HfCoSi (Pnma); DFT (r2SCAN); maximum atomic magnetic moment μ<sub>max</sub>: 0.80 Bohr magnetons; spontaneous magnetization: 0.22 T; magnitude of the spin polarization at the Fermi level: 16 %; energy gain of the FM state over the most stable alternative spin configuration: 17 meV per magnetic atom
MnAsO<sub>4</sub>·H<sub>2</sub>O (C2/c); DFT (PBEsol); maximum atomic magnetic moment μ<sub>max</sub>: 3.10 Bohr magnetons; spontaneous magnetization: 0.00 T; energy gain of the FM state over the most stable alternative spin configuration: -24 meV per magnetic atom
Cr<sub>2</sub>VSbO<sub>8</sub> (Imm2); DFT (PBE); maximum atomic magnetic moment μ<sub>max</sub>: 2.19 Bohr magnetons; spontaneous magnetization: 0.00 T; energy gain of the FM state over the most stable alternative spin configuration: -24 meV per magnetic atom
trinickel tellurate (Ni<sub>3</sub>TeO<sub>6</sub>) (R3); r²SCAN+U; maximum atomic magnetic moment μ<sub>max</sub>: 1.70 Bohr magnetons; spontaneous magnetization: 0.00 T; energy gain of the FM state over the most stable alternative spin configuration: -11 meV per magnetic atom [lab value: ordered moment 1.93 μB (for Ni, 1.5 K, neutron powder diffraction)]
Yb<sub>4</sub>Rh<sub>7</sub>As<sub>6</sub> (Im-3m); DFT (r2SCAN) (remark: the magnetic order is undecided); maximum atomic magnetic moment μ<sub>max</sub>: 0.35 Bohr magnetons; spontaneous magnetization: 0.06 T; magnitude of the spin polarization at the Fermi level: 68 %; energy gain of the FM state over the most stable alternative spin configuration: 1 meV per magnetic atom
LiMn3O6 (P21/m); r²SCAN+U; maximum atomic magnetic moment μ<sub>max</sub>: 3.21 Bohr magnetons; spontaneous magnetization: 0.48 T; energy gain of the FM state over the most stable alternative spin configuration: -7 meV per magnetic atom
MnCoB (Ima2); DFT (r2SCAN); maximum atomic magnetic moment μ<sub>max</sub>: 2.80 Bohr magnetons; spontaneous magnetization: 1.71 T; magnitude of the spin polarization at the Fermi level: 29 %; energy gain of the FM state over the most stable alternative spin configuration: 108 meV per magnetic atom
CoMnN<sub>2</sub> (P-4m2); DFT (r2SCAN); maximum atomic magnetic moment μ<sub>max</sub>: 2.23 Bohr magnetons; spontaneous magnetization: 0.01 T; magnitude of the spin polarization at the Fermi level: 67 %
Mg<sub>2</sub>VO<sub>3</sub> (Imm2); DFT (r2SCAN); maximum atomic magnetic moment μ<sub>max</sub>: 2.14 Bohr magnetons; spontaneous magnetization: 0.20 T; energy gain of the FM state over the most stable alternative spin configuration: -238 meV per magnetic atom
EuNi2Pt3H3 (P6mm); DFT (r2SCAN); maximum atomic magnetic moment μ<sub>max</sub>: 6.69 Bohr magnetons; spontaneous magnetization: 0.67 T; magnitude of the spin polarization at the Fermi level: 40 %; energy gain of the FM state over the most stable alternative spin configuration: 6 meV per magnetic atom
Mn<sub>2</sub>Fe<sub>2</sub>Pt<sub>4</sub>B (P4/mmm); DFT (r2SCAN); maximum atomic magnetic moment μ<sub>max</sub>: 3.92 Bohr magnetons; spontaneous magnetization: 0.00 T; magnitude of the spin polarization at the Fermi level: 0.0 %; energy gain of the FM state over the most stable alternative spin configuration: -61 meV per magnetic atom
Ni2Ga2O5 (C2/m); r²SCAN+U; maximum atomic magnetic moment μ<sub>max</sub>: 1.66 Bohr magnetons; spontaneous magnetization: 0.00 T; energy gain of the FM state over the most stable alternative spin configuration: -73 meV per magnetic atom
gadolinium tetraboride (GdB<sub>4</sub>) (P4/mbm); DFT (r2SCAN); maximum atomic magnetic moment μ<sub>max</sub>: 6.99 Bohr magnetons; spontaneous magnetization: 0.00 T; magnitude of the spin polarization at the Fermi level: 0.0 %; energy gain of the FM state over the most stable alternative spin configuration: -20 meV per magnetic atom [lab value: ordered moment 7.14 μB (single crystal, for Gd, low temperature, 11B-enriched, spherical neutron polarimetry)]
TiFeAl (Cmcm); DFT (PBE); maximum atomic magnetic moment μ<sub>max</sub>: 1.50 Bohr magnetons; spontaneous magnetization: 0.25 T; magnitude of the spin polarization at the Fermi level: 4 %; energy gain of the FM state over the most stable alternative spin configuration: 16 meV per magnetic atom
AgTcCl<sub>6</sub> (Pc); r²SCAN+rVV10; maximum atomic magnetic moment μ<sub>max</sub>: 1.86 Bohr magnetons; spontaneous magnetization: 0.00 T; energy gain of the FM state over the most stable alternative spin configuration: -14 meV per magnetic atom
MgCr<sub>3</sub>O<sub>6</sub> (R3); r²SCAN+rVV10; maximum atomic magnetic moment μ<sub>max</sub>: 2.24 Bohr magnetons; spontaneous magnetization: 0.00 T; energy gain of the FM state over the most stable alternative spin configuration: -4.6 meV per magnetic atom
Cu<sub>2</sub>Mn<sub>3</sub>F<sub>10</sub> (P-1); r²SCAN+U; maximum atomic magnetic moment μ<sub>max</sub>: 4.18 Bohr magnetons; spontaneous magnetization: 0.83 T
Li2Co(PO4)F (Pnma); r²SCAN+U+rVV10; maximum atomic magnetic moment μ<sub>max</sub>: 2.61 Bohr magnetons; spontaneous magnetization: 0.00 T; energy gain of the FM state over the most stable alternative spin configuration: -5 meV per magnetic atom
cubic spinel MgV<sub>2</sub>O<sub>4</sub>; DFT (PBE); maximum atomic magnetic moment μ<sub>max</sub>: 1.35 Bohr magnetons; spontaneous magnetization: 0.00 T; energy gain of the FM state over the most stable alternative spin configuration: -60 meV per magnetic atom [lab value: ordered moment 0.47 μB (for V, the component along c, at a low temperature, by neutron diffraction, on a single crystal)]
GdCoB<sub>2</sub> (Pnma); DFT (r2SCAN); maximum atomic magnetic moment μ<sub>max</sub>: 6.98 Bohr magnetons; spontaneous magnetization: 0.00 T; energy gain of the FM state over the most stable alternative spin configuration: -1 meV per magnetic atom
CdCl2-type nickel diiodide (R-3m); r²SCAN+rVV10; maximum atomic magnetic moment μ<sub>max</sub>: 1.40 Bohr magnetons; spontaneous magnetization: 0.00 T; energy gain of the FM state over the most stable alternative spin configuration: -11 meV per magnetic atom [lab value: ordered moment 1.6 μB (for Ni, at 4.2 K)]
murdochite-type Ni<sub>6</sub>MnO<sub>8</sub> (Fm-3m); r²SCAN+U; maximum atomic magnetic moment μ<sub>max</sub>: 2.66 Bohr magnetons
Ti2VRh3As3 (Imm2); DFT (r2SCAN) (remark: the magnetic order is undecided); maximum atomic magnetic moment μ<sub>max</sub>: 1.21 Bohr magnetons; spontaneous magnetization: 0.08 T; magnitude of the spin polarization at the Fermi level: 100 %; energy gain of the FM state over the most stable alternative spin configuration: 1 meV per magnetic atom
Ag<sub>5</sub>CrCl<sub>8</sub> (Cmmm); r²SCAN+U (remark: the magnetic order is undecided); maximum atomic magnetic moment μ<sub>max</sub>: 2.77 Bohr magnetons; spontaneous magnetization: 0.00 T; energy gain of the FM state over the most stable alternative spin configuration: 0.0 meV per magnetic atom